First-principles data

r2SCAN+rVV10 predicts that rhombohedral CrF$_{6}$W (R$\bar{3}$, #148) has a density of 5.93 g/cm³ and a cohesive energy of 4.87 eV/atom. DFT-r2SCAN gives orthorhombic AgMnO$_{4}$ (Imma, #74) a volume of 13.3 Å³/atom. In experiments on AgMnO4 (P21/c), the volume is 13.95 Å³/atom (diffraction). DFT-HSE06 gives hexagonal AgF$_{6}$LuPb (P$\bar{6}$, #174) a volume of 13.8 Å³/atom. r2SCAN+rVV10 predicts that orthorhombic Ag$_{2}$GePbSe$_{4}$ (I222, #23) has a magnetic moment of 0.00 μB/atom. vdW-DF-cx gives monoclinic CsLiPtSe$_{3}$ (C2/m, #12) a magnetic moment of 0.00 μB/atom. DFT-PBEsol gives monoclinic Au$_{2}$MgO$_{4}$Rh (P2/m, #10) a volume of 12.1 Å³/atom. DFT-r2SCAN predicts that hexagonal LaPtSi (P$\bar{6}$m2, #187) has a volume of 22.4 Å³/atom. DFT-r2SCAN gives trigonal CuS$_{2}$Sc (P$\bar{3}$m1, #164) a magnetic moment of 0.00 μB/atom. r2SCAN+U gives rhombohedral AsLiNiO$_{6}$Sc (R3, #146) a density of 4.75 g/cm³. r2SCAN+rVV10 predicts that orthorhombic BrOTi (Pmmn, #59) has a largest atomic moment of 0.65 μB, a magnetisation of 0.00 T and a lead of parallel spins over the best other order of -14 meV per magnetic atom. a test of r2SCAN+U's magnetic order (no splitting calculated) gives YCrTeO6 (P-31c) a mean altermagnetic splitting in HSE06 of 0.000 eV. DFT-r2SCAN predicts that TmAgSi (P-62m) has a density of 8.80 g/cm³, an energy above competing phases of -41 meV/atom and a states at Fermi level of 0.13 per eV per atom. r2SCAN+rVV10 predicts that monoclinic ordered Cs$_{0.5}$Na$_{0.5}$LaO$_{2}$ (Pm, #6) has a theoretical band gap of 3.17 eV. HSEsol predicts that tetragonal SeTl has a theoretical band gap of 0.49 eV. Measurements on SeTl (I4/mcm) find a band gap of 0.75 eV (tetragonal). r2SCANh gives tetragonal BaBe$_{2}$N$_{2}$ (I4/mcm, #140) a theoretical band gap of 2.24 eV. DFT-r2SCAN gives Li2Mn3CuP3 (Pmmn) a density of 4.17 g/cm³, an energy above competing phases of 57 meV/atom, a cohesive energy of 3.57 eV/atom and a states at Fermi level of 0.06 per eV per atom. DFT-r2SCAN predicts that tetragonal Al$_{4}$Ge$_{2}$Os$_{3}$ (P4/mmm, #123) has a magnetic moment of 0.00 μB/atom. r2SCAN+U gives trigonal Cl$_{6}$CrMo (P$\bar{3}$1m, #162) a largest atomic moment of 2.70 μB, a magnetisation of 0.00 T and a lead of parallel spins over the best other order of -72 meV per magnetic atom. r2SCAN+rVV10 gives triclinic F$_{39}$K$_{35}$ (P$\bar{1}$, #2) a formation energy of -2.80 eV/atom. DFT-r2SCAN predicts that orthorhombic B$_{4}$MoV$_{2}$ (Immm, #71) has a formation energy of -0.70 eV/atom. r2SCAN+rVV10 gives Tl2BaTa2O7 (I4/mmm) a formation energy of -2.69 eV/atom. HSE06 with spin-orbit coupling gives orthorhombic HgK$_{2}$Sn (Cmcm, #63) a theoretical band gap of 0.26 eV. r2SCAN+rVV10 predicts that LiCuO (P42/ncm) has a volume of 9.9 Å³/atom. Experiment gives LiCuO (I4/mmm) a volume of 11.50 Å³/atom (diffraction). DFT-r2SCAN predicts that monoclinic S$_{4}$SiSr$_{2}$ (P2$_{1}$/m, #11) has a density of 3.19 g/cm³ and a cohesive energy of 4.69 eV/atom. When it is measured, the density is 3.23 g/cm³ (monoclinic, X-ray density).